First-principles data

compound, symmetry, system, expt., functional, remark, result
sphene (calcium titanosilicate), C2/c, -, "bulk modulus 131.4 GPa (titanite A2/a, isothermal, high-pressure A2/a phase, fit to data above 3.6 GPa, K' fixed at 4, high-pressure X-ray diffraction)", DFT (r2SCAN), -, bulk elastic modulus 136 GPa
monoclinic ZnMo₂O₇, P2₁, -, -, hybrid DFT (HSE06), -, theoretical energy band gap 4.86 eV
Sr3(BO3)2, R-3c, -, -, an optimally tuned hybrid with spin-orbit coupling, -, theoretical energy band gap 7.85 eV
CdI2-type silicon(IV) sulfide, -, -, SiS2 (Ibam): density 2.02 g/cm³ (298 K), rev-vdW-DF2, -, mass density 2.80 g/cm3; signed distance to the hull of all other phases (positive above) 59 meV atom⁻¹
rhombohedral MgB₉N, R-3m, -, -, DFT (r2SCAN), -, ε∞ (r2SCAN) 6.92
orthorhombic Rb₂HgSe₂, Ibam, (010) facet, -, r2SCAN+rVV10, -, surface energy 0.23 J/m2
face-centered cubic elemental lithium, -, (100) facet, Li (Im-3m): work function 2.9 eV, DFT (r2SCAN), -, electron work function 3.15 eV
MgCuZn, Imma, (121) surface, -, DFT (r2SCAN), -, electron work function 4.10 eV
orthorhombic PdSn₂, Pnnm, -, -, DFT (r2SCAN), -, total magnetic moment per atom 0.00 μB per atom
GdIr2B2, Fddd, (111) surface, -, "PET-MAD, on structures that it relaxed and DFT didn't", "on (111), O next to Gd, H to Ir", "H₂O dissociation final-state energy EFS (adjacent fragments, ML potential energies and geometries) -2.27 eV"
orthorhombic HfVIr, Cmcm, -, -, DFT (r2SCAN), -, mass density 14.46 g/cm3; signed distance to the hull of all other phases (positive above) -8 meV atom⁻¹; atomization energy per atom 6.85 eV atom⁻¹; N(EF) 0.67 per eV per atom
tetragonal Pt₄Cu₃Al, I4/mmm, -, -, DFT (r2SCAN), -, bulk elastic modulus 214 GPa
rhombohedral NaSr₃NbO₆, R-3c, -, -, DFT (r2SCAN), -, V/N 14.5 Å^3/atom
tetragonal AgGa₃As₂Te₂, P-4m2, neutral missing Ga atom, -, r2SCAN+rVV10, -, total magnetic moment difference (cell with one vacancy minus perfect cell) 0.00 μ_B
tetragonal ordered Hg₀.₄Cd₀.₄Zn₀.₂Se, I-4m2, Al at an interstitial site, -, a hydrogen-like model (on r2SCAN+rVV10's band mass), a hydrogen-like estimate, "donor level below the CBM 0.00 eV; min(ET − EV, EC − ET) for the deepest defect level 0.04 eV"
hexagonal MnIr₃, P6₃/mmc, neutral missing Mn atom, -, DFT (r2SCAN), -, total magnetic moment difference (cell with one vacancy minus perfect cell) 3.14 μ_B
monoclinic Mo₂O₂(PO₄)(P₂O₇), P2₁/c, -, -, r2SCAN+U, -, theoretical energy band gap 0.80 eV
CaZn11, I41/amd, -, -, RPBE, relaxed again to a volume 9% larger than its try's, RPBE adsorption energy of OH -0.91 eV; Ead of Cl using RPBE -1.61 eV; ΔE_Cl* − ΔE_OH* from RPBE -0.703 eV
alpha-quicksilver, R-3m, nonmagnetic calculation, -, r2SCAN+rVV10, -, ΔEf 0.00 eV atom⁻¹
rhombohedral RbErTe₂, R-3m, -, -, r2SCAN+rVV10, -, V/N 36.0 Å^3/atom
trigonal CuCrTeO₆, P312, -, -, r2SCAN+U, -, mass density 5.98 g/cm3; signed distance to the hull of all other phases (positive above) 88 meV atom⁻¹; N(EF) 0.37 per eV per atom
hexagonal BeHfTe, P6₃/mmc, -, -, r2SCAN+rVV10, -, mass density 8.34 g/cm3; signed distance to the hull of all other phases (positive above) 170 meV atom⁻¹; atomization energy per atom 4.85 eV atom⁻¹; N(EF) 0.35 per eV per atom
Hf4C3N, R-3m, (01-18) surface, -, the study of adsorption in HSE06+D4 (starting from r2SCAN's structures), -, energy change on hydrogen adsorption using the HSE06 hybrid functional with Grimme's D4 dispersion -0.42 eV
orthorhombic Sm₂CoC, Immm, (001) facet, -, DFT (r2SCAN), -, electron work function 3.19 eV